DFT results

Calculations on NaFe2BiO6 in R3 with SOGGA (remark: doubtful: the moment doesn't fit the electron count, so bands are partly filled on this k-mesh) yield a highest spin magnetic moment among all atomic sites of 3.070 μ_B.

Calculations on RbMnI$_{3}$ in P$\bar{1}$ with r2SCAN+rVV10 yield a highest spin magnetic moment among all atomic sites of 4.482 μ_B.

Calculations on orthorhombic bismuth chromite with r2SCAN+rVV10 (remark: not the ground state) yield a highest spin magnetic moment among all atomic sites of 2.559 μ_B. When BiCrO3 (monoclinic distorted perovskite, C2/c) is measured, the ordered moment is 2.55 μB (powder, for Cr, neutron diffraction).

Calculations on Sr2FeNbO6 in P21/c with HISS (remark: not the ground state) yield a highest spin magnetic moment among all atomic sites of 4.257 μ_B.

Calculations on a (100)-oriented slab of Rb$_{3}$NiO$_{2}$ (about 9 Å thick, with Cs for the outermost Rb) with optB88-vdW yield a highest spin magnetic moment among all atomic sites of 0.796 μ_B.

With r2SCAN meta-GGA, we obtain for BaV$_{2}$MoO$_{8}$ in C2/m (remark: doubtful) a highest spin magnetic moment among all atomic sites of 1.382 μ_B.

With HSE06 hybrid DFT, we obtain for PbFCl-type terbium oxychloride a highest spin magnetic moment among all atomic sites of 5.887 μ_B.

Calculations on Ca2CoTeO6 in P21/c with r2SCAN meta-GGA yield a highest spin magnetic moment among all atomic sites of 2.636 μ_B. In experiments on Ca2CoTeO6 (P21/c), the ordered moment is 2.37 μB (for Co, 2.2 K, neutron powder diffraction).

Calculations on a neutral W vacancy (site 3 of 3) in VW3Se8 in Pmm2 (24-atom cell) with N12-SX yield a highest spin magnetic moment among all atomic sites of 0.791 μ_B.

Calculations on the (100) surface of VHfTaO6 in P42nm (9.5 Å film) with HSE06 hybrid DFT yield a highest spin magnetic moment among all atomic sites of 1.606 μ_B.

With DFT (PBEsol), we obtain for the (11-20) surface of TlCoBiCl6 in P312 (13.4 Å film) a highest spin magnetic moment among all atomic sites of 2.462 μ_B.

With TASK, we obtain for Pb$_{In}$ in K$_{2}$NaInSb$_{2}$ in Cmce (1 in 4) a highest spin magnetic moment among all atomic sites of 0.093 μ_B.

With PBEsol+SOC, we obtain for the (100) surface of NpOSe in P4/nmm (3.8 Å film) a highest spin magnetic moment among all atomic sites of 2.804 μ_B and a largest single-atom μ$_{orb}$ (magnitude) of 2.494 μ_B.

With mTASK, we obtain for AgCoF$_{4}$ in Cmmm (remark: not the ground state) a highest spin magnetic moment among all atomic sites of 3.277 μ_B.

Calculations on Ir substituting for Se in beta-InSe in P63/mmc (1 in 16) with mBEEF yield a highest spin magnetic moment among all atomic sites of 0.294 μ_B.

Calculations on MnBe$_{5}$Te$_{6}$ in Cm with DFT-LDA yield a highest spin magnetic moment among all atomic sites of 4.086 μ_B.